Calculated properties

According to SCAN, La2LuO6Y (space group R3, no. 146) (remark: doubtful: it includes the strain energy of another functional's geometry) has a formation enthalpy of -3.81 eV atom⁻¹.
In experiments on Cl2Hg3Te2 (I213), the band gap is 2.63 eV (295 K, absorption edge). According to rMS-RPBEl, Cl2Hg3Te2 (space group I213, no. 199) has a calculated widest DOS gap near the Fermi level E_F of 2.189 eV and a calculated E_LUMO − E_HOMO of 2.189 eV.
At the r2SCAN+SOC level, the GaInSb2 (110) surface (space group Pmc21, no. 26) (15.4 Å thick layer) (remark: doubtful: it includes the strain energy of another functional's geometry) shows a surface formation energy of 0.44 J/m^2.
At the r2SCAN meta-GGA level, the (100) surface of Y2Sc2AlN5 (space group C2/m) (14.1 Å film) shows a surface formation energy of 3.01 J/m^2.
At the r2SCAN+D3(BJ) level, Pb at the Sn position (PbSn) in HfSe8SnZr2 (space group P-3m1, no. 164) (1/4 substitution) shows a cell length a of 3.799 Å, a c lattice constant of 24.75 Å, an average distance from the dopant site to its 6 nearest neighbors of 2.776 Å and a relative change in volume per atom of 0.435 %.
At the DFT-LDA level, the CN2Ti2V (110) surface (space group I4/mmm, no. 139) (8.3 Å thick layer) (remark: doubtful: it includes the strain energy of another functional's geometry) shows a surface formation energy of 1.86 J/m^2.
According to B3LYP, a neutral S interstitial in ZrSnS2Se2 (space group Cm) (24-atom cell) has a calculated widest DOS gap near the Fermi level E_F of 0.867 eV and a calculated E_LUMO − E_HOMO of 0.867 eV.
According to HSE06 hybrid DFT, Co at the Zn position (CoZn) in ilmenite-type GeO3Zn (space group R-3, no. 148) (25% Co doping) has a calculated widest DOS gap near the Fermi level E_F of 3.623 eV, a calculated E_LUMO − E_HOMO of 3.623 eV, a net spin magnetization integrated over the cell of 3 μB and a maximum spin magnetic moment on a single atom of 2.675 μB.
At the r2SCAN meta-GGA level, Na substituting for Al in MgAl2O4 (space group Cmcm) (1 in 12) shows a ΔE_sub of 8.58 eV.
At the r2SCAN+D3(BJ) level, O at the N position (ON) (next to 3 Mg, 2 Ta and 1 Ti) in Mg4N8Ta3Ti (space group R-3m, no. 166) (1/16 substitution) shows a ΔE_sub of -1.96 eV.
At the r2SCAN+rVV10+SOC level, the MgSrZn (100) surface (space group P4/nmm, no. 129) (9.0 Å thick layer) shows a work function of 2.92 eV.
At the DFT-LDA level, a neutral vacancy on the In sublattice (VIn) in As4Ga3In (space group P3m1, no. 156) (32-site supercell, all Δμ = 0 relative to the elemental phases) (remark: doubtful) shows a defect formation enthalpy ΔH_f of 2.33 eV.
At the DFT-LDA level, the LaNi2PSn (100) surface (space group P4/nmm, no. 129) (4.3 Å thick layer) shows a work function of 4.10 eV.
At the r2SCAN+D3(BJ)+SOC level, S substituting for Te (next to 1 Hg and 3 Mg) in MgHg3SeTe3 (space group R3m) (1 in 12) shows a calculated E_LUMO − E_HOMO of 0.000 eV.
According to r2SCAN+rVV10, H at the O position (HO) (next to 2 Zr) in O6Pb2TiZr (space group Cm, no. 8) (1/18 substitution) has a net spin magnetization integrated over the cell of 0.992 μB and a maximum spin magnetic moment on a single atom of 0.314 μB.
At the HSE06 hybrid DFT level, the neutral Ga self-interstitial (Ga_i) in Al2Ga6N5P3 (space group Cm, no. 8) (32-site supercell, all Δμ = 0 relative to the elemental phases) (remark: doubtful: it includes the strain energy of another functional's geometry) shows a defect formation enthalpy ΔH_f of 4.85 eV.
At the vdW-DF2 level, Sb substituting for Te in TaWS2Te2 (space group P-6m2) (1 in 8) shows a DOS within ~0.4 eV of E_F of 0.564 states/eV per atom.
At the GGA-PBEsol level, CuInMgTe3 (space group Cm, no. 8) shows an average electron effective mass of 0.07 mₑ.
At the r2SCAN-L level, the Al2MoO6 (001) surface (space group P42/mnm, no. 136) (12.9 Å thick layer) shows a calculated band gap of 1.43 eV.
According to r2SCAN meta-GGA, a neutral vacancy on the Ag sublattice (VAg) in AgPt4 (space group R-3m, no. 166) (35 atoms per supercell) has a DOS within ~0.4 eV of E_F of 1.204 states/eV per atom.
According to HSE06 hybrid DFT, a thin (101)-oriented layer of AlPd4Sc5 (~10 Å thick ({510} of the parent cubic lattice), outermost Pd replaced by Rh) has a calculated band gap of 0.00 eV.
As measured, bulk O3Y2 (Ia-3) has a band gap of 5.6 eV (approximate value). At the HSE06 hybrid DFT level, the monoclinic O3Y2 (001) surface (22.5 Å thick layer) shows a calculated band gap of 1.88 eV.
According to r2SCAN meta-GGA, Pb at the Ga position (PbGa) in CdGaSSb (space group R3m, no. 160) (1/7 substitution) has a calculated widest DOS gap near the Fermi level E_F of 0.291 eV and a calculated E_LUMO − E_HOMO of 0.000 eV.
At the r2SCAN+D3(BJ) level, In8Te4Se3S (space group Pm) shows a cell length a of 7.187 Å, a unit cell dimension b of 4.159 Å and a c lattice constant of 17.35 Å.